Computed values

At the DFT (LDA) level, h-BN (space group P6$_3$/mmc) (+0.75% [0001] uniaxial strain) shows a V/N of 9 Å³ per atom. In the lab, unstrained BN (P63/mmc) shows a volume of 9.04 Å³/atom (diffraction).